HISS+SOC predicts that AgCuSc2Se4 (I-42m) has a calculated smallest direct gap of 2.662 eV. As measured, MgZnO2 (alloy, P63mc) has a band gap of 4.5 eV (film). WC predicts that MgZnO₂ (magnesium zinc oxide) (R3̄m, #166) has a calculated smallest direct gap of 2.987 eV. HSE gives SiF₃ (Fm3̄m, #225) a calculated smallest direct gap of 5.977 eV. HSE predicts that Hg₂ZnSeTe₂ (Imm2, #44) (at p = 6 GPa) has a calculated smallest direct gap of 0.651 eV.